First-principles data

With SevenNet-0 (machine-learned potential), we obtain for Cd6S4SeTe [P3m1] a bulk modulus of 46 GPa.
With PET-OMat-S (machine-learned potential), we obtain for Ni₂CoIrSi₄ [Pm, monoclinic] a bulk modulus of 177 GPa.
With MACE-MPA-0 (machine-learned potential), we obtain for Li₄Fe₄As₃Bi [P4mm, tetragonal] a bulk modulus of 50 GPa.
With PBE+D3(BJ), we obtain for SnTiS₄ [P3m1, trigonal] a bulk modulus of 40 GPa.
Calculations on Ag₂H₆SeSO₁₀ [P1, triclinic] with DFT (PBEsol) yield a bulk modulus of 31 GPa.
With DFT-LDA, we obtain for CuTl5Se8 [P-42m] a bulk modulus of 32 GPa.
Calculations on fcc Cu with revPBE yield a bulk modulus of 131 GPa. Experimentally, it has a bulk modulus of 137 GPa (fcc).
With DFT (PBE), we obtain for GaSc₂N₃ [I4/mmm, tetragonal] a bulk modulus of 193 GPa.
Calculations on Ti₃SrBa₂O₉ [Pmm2, orthorhombic] with rigid-ion Morse (force field) (remark: doubtful) yield a bulk modulus of 165 GPa.
Calculations on GaYN2 [P3m1] with DFT (PBE) yield a bulk modulus of 119 GPa.
Calculations on W₂SeTe₃ [P6̄m2, hexagonal] (P3m1 ordering, 15% unlike pairs) with PBE+D3(BJ) yield a bulk modulus of 51 GPa.
With PET-OMat-S (machine-learned potential), we obtain for YSb [F4̄3m, cubic] a bulk modulus of 36 GPa. When YSb (NaCl type, Fm-3m) is measured, the bulk modulus is 66 GPa.
With SevenNet-l3i5+D3(BJ) (machine-learned potential), we obtain for TiSiC₂ [P6₃mc, hexagonal] a bulk modulus of 166 GPa.
Calculations on AlYO₃ [Pm3̄m, cubic] (lattice fixed to that of LaAlO₃) with DFT (PBE) yield a bulk modulus of 142 GPa. Experimentally, unstrained AlYO3 (Pnma) has a bulk modulus of 200.4 GPa.
With PBE+D3, we obtain for chalcopyrite InLiTe₂ a bulk modulus of 32 GPa.
Calculations on Mn₃VN [Pm3̄m, cubic] with SevenNet-l3i5 (machine-learned potential) yield a bulk modulus of 153 GPa.
Calculations on Cd₄SSe₂Te [C2/m, monoclinic] with PET-OMAD-S (machine-learned potential) yield a bulk modulus of 60 GPa.
With DFT (PBE), we obtain for alpha-AlNaO₂ a bulk modulus of 133 GPa.
With DFT-LDA, we obtain for Th [Fm-3m] (started as fcc) a bulk modulus of 63 GPa. Experimentally, it has a bulk modulus of 54.3 GPa (measurement temperature between 1 and 300 K).
With DFT (PBE), we obtain for TaLi₂AsO₆ [P4/m, tetragonal] a bulk modulus of 163 GPa.
Calculations on R8 Si with SCC-DFTB (tight binding) yield a bulk modulus of 100 GPa. Experiment gives it a bulk modulus of 108 GPa (Si-XII (r8), pressure derivative fixed at 5, compression).
With DFT (PBEsol), we obtain for TaAs [I4₁md, tetragonal] a bulk modulus of 191 GPa.
Calculations on rock-salt ZrN with DFT (PBE) yield a bulk modulus of 250 GPa. In the lab, it shows a bulk modulus of 248 GPa.
Calculations on PtAgCuAl [Pmmm] with PET-MAD-S 1.6 (machine-learned potential) yield a bulk modulus of 144 GPa.
With GFN1-xTB (tight binding), we obtain for alpha-Ti a bulk modulus of 153 GPa. In experiments on it, the bulk modulus is 107.7 GPa (293 K).
Calculations on 3R-NbS₂ [R3m, rhombohedral] with DFT-LDA yield a bulk modulus of 62 GPa. When it is measured, the bulk modulus is 57 GPa (3-layer polytype, powder X-ray diffraction in a diamond anvil cell to 14 GPa).
Calculations on MoW₂NbS₈ [P6̄m2, hexagonal] with GFN1-xTB (tight binding) yield a bulk modulus of 58 GPa.
Calculations on half-Heusler ScAuSn [F-43m] with DFT (PBEsol) yield a bulk modulus of 102 GPa.
Calculations on scheelite-type CeAsO₄ with MACE-MPA-0 (machine-learned potential) yield a bulk modulus of 119 GPa.
With DFT (PBEsol), we obtain for Al₃Ga [Cmmm, orthorhombic] a bulk modulus of 75 GPa.
Calculations on HfSi₄C₅ [I4̄, tetragonal] with GFN1-xTB (tight binding) yield a bulk modulus of 178 GPa.
Calculations on Nb2RuCo [P4/mmm] with MACE-MPA-0 (machine-learned potential) (remark: doubtful: it relaxed to a cell whose proportions differ from the given one's by over 8%) yield a bulk modulus of 202 GPa.